compound, space group, case, functional, remark, cell volume per atom [A^3/atom], measured
Ti3TaCo4Al4, "Pmm2, orthorhombic", -, MACE-MPA-0 (machine-learned potential), doubtful: it relaxed to a cell whose proportions differ from the given one's by over 8%, 14, -
Ti4InC2O, "P-6m2, hexagonal", -, AM05, -, 12, -
BaLaFeTaO6, "I-4, tetragonal", -, WC, -, 13, -
UPtSb, "P6_3/mmc, hexagonal", -, MACE-MPA-0 (machine-learned potential), -, 21, -
Y2CuAgSe4, Pm, -, HSE06, -, 25, -
GaAl5SbAs5, "Pmm2, orthorhombic", -, HSE06, -, 24, -
Sn2HgSeTe2, "Imm2, orthorhombic", -, HSE06, -, 29, -
carbon disulfide, "Cmce, orthorhombic", at 2 GPa, rVV10, -, 22, -
arsenic(III) oxide, "R3m, rhombohedral", -1% [1-100] uniaxial strain, r2SCAN+D3(BJ), -, 18, unstrained As2O3 (P21/c): volume = 15.41 Å³/atom (diffraction)
C4H6O2S2, "P-1, triclinic", -, r2SCAN+D4, -, 11, "volume = 10.92 Å³/atom (153 K, diffraction)"
rutile vanadium dioxide, -, ferromagnetic alignment, BEEF-vdW, -, 10, VO2 (P42/mnm): volume = 9.77 Å³/atom (diffraction)
PtPd3Fe4, "I4/mmm, tetragonal", nonmagnetic calculation, PBEsol, -, 12, -
Pb3SnS4, Cmmm, -, PET-MAD-S 1.6 (machine-learned potential), -, 26, -
URh5Al2, "I4/mmm, tetragonal", -, r2SCAN, -, 15, -
PdSi3, "Pmmn, orthorhombic", -, r2SCAN, -, 15, -
Au3Ag4Si, P4/mmm, at 9 GPa, PET-OMAD-S (machine-learned potential), -, 16, -